Computed values

Within PBE, a neutral gallium vacancy in AlGaCu [F-43m, cubic] (calculated in a cell of 24 atoms) is found to have a density of electronic states g(E) within roughly 0.4 eV on either side of the Fermi level of 0.308 states/eV per atom.
In the lab, GeSe (orthorhombic layered, Pnma) shows an ionisation energy of 5.48 eV (XPS). Within PBEsol, a 2D form of alpha-GeSe (N = 2 layers) is found to have an ionization potential of 4.58 eV.